{"compound": "SnPtS2Se2", "space_group": "#10", "method": "rev-vdW-DF2", "remark": "doubtful: the gap is so narrow that the bands may be inverted", "me* [m_e]": 0.61}
{"compound": "vacancy-ordered double perovskite Cs2SnCl6", "space_group": "Fm-3m", "system": "-3% biaxial strain in the (110) plane, other dimensions held", "measured": "unstrained Cs2SnCl6 (Fm-3m): optical gap 4.39 eV (powder, UV-vis absorption edge)", "method": "r2SCAN", "calculated smallest valence-to-conduction band gap at the same k-point [eV]": 3.021}
{"compound": "thortveitite-type Mg2As2O7", "space_group": "#12", "system": "ε_biax = +1.5% in the (010) plane", "measured": "unstrained Mg2As2O7 (C2/m): highest zone-centre phonon 1006 cm⁻¹ (powder, highest infrared absorption maximum)", "method": "PET-OMat-S (machine-learned potential)", "remark": "without LO-TO splitting", "highest Γ-point phonon frequency [cm⁻¹]": 928}
{"compound": "Zr2S3Se", "system": "freestanding sheet, strained +1.6% along both in-plane axes", "method": "HSE06", "electron affinity (EA) [eV]": 5.50}
{"compound": "TeSbBr", "space_group": "P-6m2", "method": "rev-vdW-DF2", "formation energy [eV atom⁻¹]": -0.02}
{"compound": "Si5C3", "space_group": "Pm", "system": "at 12 GPa", "method": "vdW-DF2", "electronic density of states near the Fermi level (within about 0.2 eV) [states/eV per atom]": 0.225}
{"compound": "SnO2", "space_group": "#154", "measured": "SnO2 (P42/mnm): volume 11.92 Å³/atom (diffraction)", "method": "r2SCAN", "mean atomic volume [A^3/atom]": 16.7}
{"compound": "K2SnCl6", "space_group": "P21/c", "measured": "a = 6.983, b = 7.012 Å (40 K, neutron powder diffraction, on the paper's own axes); K2SnCl6 (Fm-3m): density 2.687 g/cm³ (specific gravity)", "method": "r2SCAN", "ρ [g cm⁻³]": 2.672, "mean nearest-neighbor separation [Å]": 2.614, "a-axis length [Å]": 7.066, "unit-cell edge length b [Å]": 7.201, "c lattice constant [Å]": 12.20, "lattice parameter β (conventional cell) [deg]": 124.9}
{"compound": "Sc4In3N7", "space_group": "#166", "system": "ordering with R-3m symmetry, 14% of pairs unlike", "method": "PBE", "ρ [g cm⁻³]": 6.066, "mean nearest-neighbor separation [Å]": 2.292, "a-axis length [Å]": 3.257, "c lattice constant [Å]": 55.63}
{"compound": "Pb2SnTiO6", "space_group": "#160", "system": "ε_biax = -1% in the (0001) plane", "method": "PBEsol", "calculated smallest valence-to-conduction band gap at the same k-point [eV]": 2.584}
{"compound": "La6Mn23C", "space_group": "#225", "method": "PBE", "magnetic moment [μB/atom]": 1.12}
{"compound": "RuO4", "space_group": "#15", "system": "ε_biax = -0.75% in the (100) plane", "method": "PET-MAD-S 1.6+D3(BJ) (machine-learned potential)", "mean atomic volume [A^3/atom]": 15.1}
{"compound": "BaB6", "space_group": "#221", "measured": "volume 11.11 Å³/atom (diffraction)", "method": "AM05", "mean atomic volume [A^3/atom]": 10.9}
{"compound": "MgCrPBr", "space_group": "#25", "method": "HSE06", "calculated band gap [eV]": 0.00}
{"compound": "AlB5N6", "space_group": "#189", "system": "under uniaxial strain of +3% in the [1-100] direction", "method": "rev-vdW-DF2", "remark": "doubtful", "harmonic mean of the directional hole effective masses [m_e]": 1.092}
{"compound": "CoZn", "space_group": "P-6m2", "system": "+2.25% biaxial strain in the (0001) plane", "method": "PBEsol", "a-axis length [Å]": 2.615, "ρ [g cm⁻³]": 8.621, "mean nearest-neighbor separation [Å]": 2.523, "distance from cobalt to the furthest atom in its first coordination sphere [Å]": 2.615}
{"compound": "Co3NiSi4", "space_group": "R3", "method": "AM05", "mean atomic volume [A^3/atom]": 10.6}
{"compound": "Gd2Mn2Al", "space_group": "#64", "method": "PBE+U", "magnetic moment [μB/atom]": 1.96}
{"compound": "tetragonal PbTiO3", "space_group": "P4mm", "system": "-3.6% biaxial strain in the (110) plane", "method": "PBE", "out-of-plane strain normal to (110) [%]": 1.729}
{"compound": "Ru2CoNiSi8", "space_group": "R3m", "system": "at 12 GPa", "method": "PBE", "(V − V0)/V0 [%]": -6.123}
{"compound": "KSbO2", "space_group": "R-3m", "method": "MACE-MPA-0 (machine-learned potential)", "mean atomic volume [A^3/atom]": 17.3}
{"compound": "Rb2AuCuO4", "space_group": "#38", "method": "SevenNet-0 (machine-learned potential)", "mean atomic volume [A^3/atom]": 21.4}
{"compound": "WVSSe3", "system": "sheet, on the lattice of WMoSSe3", "method": "RPBE+SOC", "remark": "doubtful", "vacuum work function [eV]": 5.13}
{"compound": "Hf4AuCuAl6", "space_group": "#12", "method": "LDA", "calculated band gap [eV]": 0.00}
{"compound": "TiSiO4", "space_group": "Cmmm", "system": "-1% biaxial strain in the (001) plane", "method": "PET-OMat-S (machine-learned potential)", "min. optical phonon freq. at Γ (imag. as negative) [cm⁻¹]": 97.14}
{"compound": "TaMoCN", "space_group": "#8", "method": "rev-vdW-DF2", "DOS at EF [states/eV per atom]": 0.136}
{"compound": "ZrSe2", "space_group": "#164", "measured": "density 5.48 g/cm³ (hexagonal), a = 3.79, c = 6.18 Å (CdI2 type)", "method": "PBE+D3(BJ)", "ρ [g cm⁻³]": 5.700, "mean nearest-neighbor separation [Å]": 2.682, "a-axis length [Å]": 3.732, "c lattice constant [Å]": 6.018, "mean distance between the zirconium site and the 6 closest atoms [Å]": 2.682}
{"compound": "KScSn2O6", "space_group": "#25", "system": "ε_biax = +0.75% in the (010) plane", "method": "PBE", "strain energy [meV atom⁻¹]": 0.749, "⟨σ∥⟩ (tension positive) [GPa]": 1.397}
{"compound": "BiRuO3", "space_group": "#161", "system": "under uniaxial strain of -1.2% in the [0001] direction", "method": "PBE", "electronic density of states near the Fermi level (within about 0.2 eV) [states/eV per atom]": 0.631}
{"compound": "CoAl", "space_group": "#166", "system": "R-3m site ordering", "method": "LDA", "electronic density of states near the Fermi level (within about 0.4 eV) [states/eV per atom]": 0.917, "spin polarization near EF [%]": -46.31, "largest on-site spin moment [μ_B]": 0.819}
{"compound": "Nb4AsP3", "space_group": "#5", "method": "PBE", "remark": "doubtful", "electronic density of states near the Fermi level (within about 0.2 eV) [states/eV per atom]": 0.119}
{"compound": "SiGe", "space_group": "Pmma", "method": "HSE06@PBE", "calculated smallest valence-to-conduction band gap at the same k-point [eV]": 1.169}